{"compound": "WMoS2Se2", "space_group": "P3m1", "system": "+0.75% biaxial strain in the (0001) plane", "method": "vdW-DF-C09", "average electron effective mass [m₀]": 0.58}
{"compound": "wurtzite MgS", "space_group": "P63mc", "method": "r²SCAN", "V/N [Å³ per atom]": 22.7, "measured": "MgS (Fm-3m): volume 17.61 Å³/atom (diffraction)"}
{"compound": "Mn4O3S3", "space_group": "R32", "system": "biaxial ε_∥ = +3%, (0001) plane", "method": "r²SCAN", "magnetic moment per atom [Bohr magnetons per atom]": 0.00}
{"compound": "Ga2Ge2Te5", "space_group": "P-3m1", "system": "biaxial ε_∥ = -1.2%, (0001) plane", "method": "r²SCAN+rVV10", "average in-plane stress (tensile positive) [GPa]": -1.248}
{"compound": "GeScSbSe4", "space_group": "I-4m2", "method": "MACE-MPA-0 (machine-learned potential)", "lowest Γ-point phonon frequency excluding acoustic modes (imaginary reported as negative) [1/cm]": -54.66}
{"compound": "ordered BTa0.5Nb0.5O4", "space_group": "I-4m2", "system": "+2% [110] uniaxial strain", "method": "DFT-LDA", "mean transverse normal strain [%]": -0.631}
{"compound": "CsNbO3 (cesium niobate)", "space_group": "P4mm", "method": "GGA-PBE", "remark": "without LO-TO splitting", "highest-frequency Γ mode without LO–TO splitting [1/cm]": 840}
{"compound": "Pd2Pt3Ni3", "space_group": "Pmmm", "method": "GGA-PBE", "remark": "doubtful: it includes the strain energy of another functional's geometry", "E_form [eV/atom]": -0.02}
{"compound": "Si11Sn", "space_group": "P3m1", "system": "biaxial ε_∥ = -0.75%, (0001) plane", "method": "r²SCAN", "cell length a [Å]": 3.861, "lattice parameter c [Å]": 19.42, "D_calc [g/cm^3]": 2.832, "mean nearest-neighbor separation [Å]": 2.369, "shortest Si–neighbor distance in the first coordination shell [Å]": 2.343, "longest Si bond length in the first coordination shell [Å]": 2.589}
{"compound": "CrTe2", "system": "sheet", "method": "GGA-PBEsol", "remark": "not the ground state", "magnetic moment per atom [Bohr magnetons per atom]": 0.79}
{"compound": "Mg2Zn3O5", "space_group": "R3m", "system": "at 2 GPa", "method": "mBJ", "calculated E_gap [eV]": 3.12, "measured": "Zn0.6Mg0.4O (alloy, wurtzite, P63mc): optical gap 4.35 eV (film, 298 K, direct-gap plot, excitonic edge, barrier layer, optical transmittance)"}
{"compound": "Al2MgO6Zr", "space_group": "P4/mmm", "method": "revPBE", "calculated E_gap [eV]": 2.01}